Simulation summary

* rhombohedral perovskite LaNiO3: r2SCAN volume 11.1 Å³/atom [lab value: volume = 11.30 Å³/atom (diffraction)]
* MoPtGe (space group P2_1/m): PBEsol elastic Debye temperature 276.7 K
* ZrNbGe (space group I4/mmm): PBEsol+DMFT largest lasting moment of a d shell in the paramagnet 0.073 μB, largest instantaneous moment of a d shell 1.711 μB, mass enhancement of the quasiparticles 1.051
* K2CdF6 (space group Fm-3m): rSCAN (remark: doubtful: a missing or small moment may come from starting with too little spin, or none) density of states within about 0.2 eV of the Fermi level 0.870 states/eV per atom
* YCoIn2 (space group Cmcm): LDA density of states within about 0.2 eV of the Fermi level 0.816 states/eV per atom
* SrCu2GeSi (space group I4mm): HISS density of states within about 0.2 eV of the Fermi level 0.264 states/eV per atom
* V6Pd2CuAu (space group Amm2), uniaxial [001] strain of -3%, laterally clamped: PBEsol density of states within about 0.2 eV of the Fermi level 0.830 states/eV per atom, energy relative to the unstrained cell 9.161 meV/atom, uniaxial stress, positive in tension -7.778 GPa
* In4N3Sb (space group R3m): BLYP (remark: doubtful: it includes the strain energy of another functional's geometry) formation energy 0.24 eV/atom
* ordered SrSe0.25S0.75 (space group Cmmm): HISS+SOC transverse speed of sound in a polycrystal 2.976 km/s, elastic Debye temperature 322.6 K
* HfPt3S3Se5 (space group Pm): HSE06+D3(BJ) calculated band gap 0.43 eV
* Ca4CoCuAg2N2 (space group I4/mmm): HSE06 calculated band gap 0.00 eV
* wurtzite ZnSe, +2% equibiaxial strain in (11-20): PET-OMat-S (machine-learned potential) volume 24.3 Å³/atom [lab value: unstrained ZnSe (P63mc): volume = 22.39 Å³/atom (diffraction)]